Calculated properties

According to DFT-r2SCAN, NaLi2BrI2 [I4/mmm] (remark: without LO-TO splitting) has an ω_max(Γ) of 180 cm⁻¹.
According to rVV10, trigonal selenium (-0.75% axial strain in the [1-100] direction) (remark: doubtful: it relaxed to a cell whose proportions differ from the given one's by over 8%; without LO-TO splitting) has an ω_max(Γ) of 193 cm⁻¹. As measured, unstrained Se (trigonal selenium, P3121) has a highest zone-centre phonon of 237 cm⁻¹ (single crystal, A1, Raman).
At the DFT-PBEsol level, MnRh2Al3 [P4/mmm] (+1.5% (001) biaxial strain, out-of-plane dimension fixed) (remark: without LO-TO splitting) shows an ω_max(Γ) of 392 cm⁻¹.
According to PET-MAD-S 1.6 (machine-learned potential), ScAuS2 [R-3m] (remark: without LO-TO splitting) has an ω_max(Γ) of 418 cm⁻¹.
According to PET-OMat-S (machine-learned potential), La3YAl8 [P3m1] (remark: without LO-TO splitting) has an ω_max(Γ) of 320 cm⁻¹.
At the PET-OMAD-S (machine-learned potential) level, InAl2N3 [Cmc2_1] (remark: without LO-TO splitting) shows an ω_max(Γ) of 709 cm⁻¹.
According to rigid-ion Morse (force field), lithium stannate [Cmmm] (-1.2% axial strain in the [100] direction) (remark: without LO-TO splitting) has an ω_max(Γ) of 751 cm⁻¹.
At the BEEF-vdW level, barium disilicide [P6/mmm] (-0.5% axial strain in the [11-20] direction) (remark: without LO-TO splitting) shows an ω_max(Γ) of 401 cm⁻¹. When BaSi2 (orthorhombic, Pnma) is measured, the highest zone-centre phonon is 486 cm⁻¹ (film, Raman microscopy).
At the PET-MAD-S 1.6 (machine-learned potential) level, Al5P2Sb3 [R3m] (remark: without LO-TO splitting) shows an ω_max(Γ) of 425 cm⁻¹.
According to DFT (LDA), IBr3 [P-1] (external pressure of 2 GPa) (remark: without LO-TO splitting) has an ω_max(Γ) of 220 cm⁻¹.
At the DFT (LDA) level, LiVTe2 [P6_3/mmc] ((0001)-plane biaxial strain: -1%) (remark: without LO-TO splitting) shows an ω_max(Γ) of 351 cm⁻¹.
At the PET-OMat-S (machine-learned potential) level, ordered LaPtSb0.5P0.5 [P3m1] (remark: without LO-TO splitting) shows an ω_max(Γ) of 203 cm⁻¹.